Computed values

Experiment gives SnO (P4/nmm) an electron affinity of 3.8 eV (printed film about 4 nm thick, UPS). At the PBE+D3(BJ) level, a sheet of α-SnO [P4/nmm] (1 layer) shows an E_vac − E_CBM of 2.37 eV.
According to r2SCAN, the TiW (100) surface [Cmmm] (11.0 Å thick film) has a D(E) averaged from about 0.2 eV below to about 0.2 eV above E_F of 1.204 states/eV per atom.
At the PBEsol level, the FeGa2Pt (110) surface [P4/mmm] (6.3 Å thick film) (remark: doubtful) shows a specific surface energy of 1.46 J m⁻².
At the PBE+rVV10L level, the epsilon-dititanium nitride (100) surface [P4_2/mnm] (19.8 Å thick film) shows a D(E) averaged from about 0.2 eV below to about 0.2 eV above E_F of 0.739 states/eV per atom.
At the PBE level, AlInO6Sc2 [Cm] shows an enthalpy of formation of -2.92 eV/atom.
Experiment gives SiH (P-3m1) a volume of 17.15 Å³/atom (diffraction). At the rev-vdW-DF2 level, SiH [P-3m1] shows a V/N of 16.2 Å^3/atom.
At the PBEsol level, Al2As3Ga4P3 [P1] shows a conduction-band effective mass of 0.18 m0.
According to r2SCAN, a niobium atom occupying a molybdenum lattice site (NbMo) in ordered W0.5Mo0.5O3 [P4mm] (1-in-4 replacement) has an a-axis lattice constant of 5.325 angstrom, a unit-cell edge length c of 4.013 angstrom, an average distance from the dopant site to its 5 nearest neighbors of 1.927 angstrom and a relative change in volume per atom of 1.094 %.
According to r2SCAN, an antimony atom occupying a germanium lattice site (SbGe) (site 2 of 5) in ordered Ge2.5Si2.5C [Pm] (1-in-20 replacement) (remark: doubtful) has a substitutional energy of 0.73 eV.
According to PBEsol, Ta substituting for Hf in LiYHfZr [P3m1] (25% Ta) has a D(E) averaged from about 0.4 eV below to about 0.4 eV above E_F of 1.055 states/eV per atom.
At the EAM (force field) level, AgCoCu2 [P-6m2] shows an elastic stiffness constant C44 of 26.37 GPa, a VRH Poisson's ratio of 0.382, an aggregate compressional wave velocity V_P of 4.208 km/s, a transverse wave speed c_T in a polycrystalline solid of 1.837 km/s and a Debye characteristic temperature from elastic data of 260.5 K.
According to LDA, a two-dimensional crystal of ordered GaTe0.5Se0.5 [P6_3mc] (N = 3 layers) (remark: doubtful) has an E_vac − E_CBM of 4.04 eV.
At the r2SCAN level, the (11-20) surface of NbMoCN [P3m1] (7.3 Å film) (remark: doubtful: it includes the strain energy of another functional's geometry) shows a specific surface energy of 2.58 J m⁻².
At the r2SCAN level, Al substituting for Co (site 2 of 2) in Co3Ni2Si10 [C2/m] (1 in 6) (remark: doubtful: it includes the strain energy of another functional's geometry) shows a substitutional energy of 3.54 eV.
Experimentally, bulk ZnO (wurtzite, P63mc) has a band gap of 3.35 eV (300 K, direct). At the WC level, the rock-salt zinc monoxide (001) surface [Fm-3m] (8.5 Å thick film) shows a calculated electronic band gap of 0.80 eV.
At the PBEsol level, the AlAs6In5 (010) surface [Cm] (6.4 Å thick film) shows a valence band maximum below the vacuum level of 5.03 eV.
At the PBEsol+D3 level, Bi2Se4Zn [R-3m] (remark: doubtful: the gap is so narrow that the bands may be crossed or inverted) shows a calculated electronic band gap of 0.08 eV.
At the PBEsol level, a sulfur atom occupying a chlorine lattice site (SCl) in Cl2H4MnO2 [C2/m] (1-in-8 replacement) (remark: not the ground state; doubtful: the cell isn't fully relaxed) shows a calculated largest gap near E_F of 0.390 eV and a calculated electronic gap between occupied and empty levels of 0.183 eV.
At the WC level, the (101) surface of Ni2B [I4/mcm] (8.1 Å film) shows a D(E) averaged from about 0.2 eV below to about 0.2 eV above E_F of 0.634 states/eV per atom.
According to PET-MAD-S 1.6 (machine-learned potential), GePdPt7Si7 [P1] has a maximum zone-centre phonon frequency ω_max of the modelled cell of 379.9 cm-1 and an E_mix (ref. Pt8GeSi7 and Pd8GeSi7, both Pm) of -4.660 meV per atom.
At the PBE+D3(BJ) level, a sheet of Bi2Sb2Se3Te3 [Cm] (1 layer) (remark: doubtful) shows an E_vac − E_CBM of 4.69 eV.
At the PBEsol level, a neutral vanadium vacancy defect (Va_V) in C2TaV [I4_1/amd] (supercell size: 32 atoms) shows an average outward breathing displacement of the defect's nearest neighbours of 0.046 angstrom and a max. displacement of host atoms of 0.101 angstrom.
According to PBEsol, a niobium atom occupying a titanium lattice site (NbTi) (site 3 of 4) in C2SiTi [P3m1] (1-in-12 replacement) (remark: doubtful) has a net magnetic moment of the simulation cell (spin only) of 0.106 Bohr magnetons and a largest local magnetic moment (spin contribution) of 0.014 Bohr magnetons.
According to optB86b-vdW, a two-dimensional crystal of Se4SnTa [P2/m] (N = 2 layers) has a work function φ of 5.47 eV.